Simulation summary

crystal	space group	theory	volume [Å³/atom]	lab value
NaNi3AlO8	P-3m1, trigonal	r2SCAN+rVV10	10.2	-
ThCr2Si2-type LaCo2Si2	-	r2SCAN	16.2	volume = 16.27 Å³/atom (diffraction)
Li3As	P6_3/mmc, hexagonal	r2SCANh	15.9	volume = 16.27 Å³/atom (diffraction)
Sr3SbBr3	Pm-3m, cubic	HSEsol	36.8	-
Pb(OH)2·H2O	P2_1, monoclinic	r2SCAN+rVV10	10.1	-
hexagonal LaPO4	-	r2SCAN+rVV10	16.1	LaPO4 (P21/c): volume = 12.66 Å³/atom (diffraction)
Na2Sn3Br8	C2/m	r2SCAN+rVV10	31.8	-
CsSrF3	P4/mbm, tetragonal	r2SCAN	21.5	-
BaAl2TeSe3	C2, monoclinic	HSEsol	29.7	-
B2 TaW	-	r2SCAN	16.8	-
Ag2Ta4O11	Cm, monoclinic	r2SCAN	13.0	-
KV2O4	C2/m	PBE	13.5	-
Tl2Sn2S5	R3	r2SCAN	30.3	Tl2Sn2S5 (C2/c): volume = 25.97 Å³/atom (diffraction)
AuSnF8	Cc, monoclinic	r2SCAN	14.0	-
Mn5F12	C2/m, monoclinic	r2SCAN	13.1	-
Cs3Cd8Sn	I-4m2	r2SCAN	34.3	-